In3Al5P6Bi2 [R3m, no. 160] by DFT (PBEsol) → formation energy per atom -0.20 eV per atom
LaGaGe [P6/mmm] by hybrid DFT (HSE06) → density of states within about 0.2 eV of the Fermi energy 0.216 states/eV per atom
Ti2Cr [Cmcm, no. 63], ε_[010] = -2.4%, uniaxial by DFT (PBEsol) → volume per atom 14.5 A^3/atom
NaLuTe2 [R-3m, no. 166] by DFT (r2SCAN) → lowest zone-centre optic mode frequency (negative when imaginary) 94.50 1/cm, direction-averaged optical dielectric constant 6.540, n_∞ (orientational average) 2.557, birefringence Δn (n_e − n_o) -0.373
hexagonal FeGe [P6/mmm, no. 191] by r2SCAN+rVV10 → density of states within about 0.2 eV of the Fermi energy 0.518 states/eV per atom, DOS spin polarization near E_F -0.84 %, highest spin magnetic moment among all atomic sites 2.376 μB; vs experiment: ordered moment 1.6 μB (single crystal, for Fe, 4.2 K, single-crystal neutron diffraction)
Sc6Bi3TeSe2 [C2/m, no. 12] by DFT (PBEsol) → formation energy per atom -1.10 eV per atom
Ba2CoGa [R3m], -0.5% uniaxial strain along [11-20] by PET-OMat-S (machine-learned potential) → volume per atom 36.2 A^3/atom
Pb2Zn2Se3Te [Pm, no. 6] by PET-OMAD-S (machine-learned potential) → Voigt–Reuss–Hill shear modulus 15.74 GPa, Young's modulus E in the Hill approximation 41.80 GPa, Poisson's ratio (Hill) 0.328, longitudinal sound velocity v_l (polycrystalline) 3.019 km/s, S-wave velocity of the polycrystalline material 1.527 km/s, Debye temperature from elastic constants 167.9 K
Ba2Al3GaO8 [P1] by DFT (PBEsol) → average nearest-neighbor distance around Ga (CN = 4) 1.839 angstrom
Sr2CuS3 [Immm, no. 71] by DFT (PBEsol) → formation energy per atom -1.49 eV per atom
TaSbO [P21/c] by DFT (r2SCAN) → mass per unit volume 9.931 g/cc, average nearest-neighbor distance 2.285 angstrom, lattice parameter a 6.376 angstrom, lattice constant b 5.881 angstrom, lattice constant c 5.765 angstrom, lattice parameter β (conventional cell) 99.57 degrees
SnHf3O8 [Immm] by DFT (r2SCAN) → formation energy per atom -3.27 eV per atom